PET-OMAD-S (machine-learned potential) predicts that marshite (cuprous iodide) (at 1 GPa) has a compression modulus of 54 GPa. In the lab, CuI (F-43m) shows a bulk modulus of 36.6 GPa (powder, high-pressure neutron diffraction). DFT-PBEsol predicts that Al5 Ga1 N5 Sb1 (R3) has a compression modulus of 141 GPa.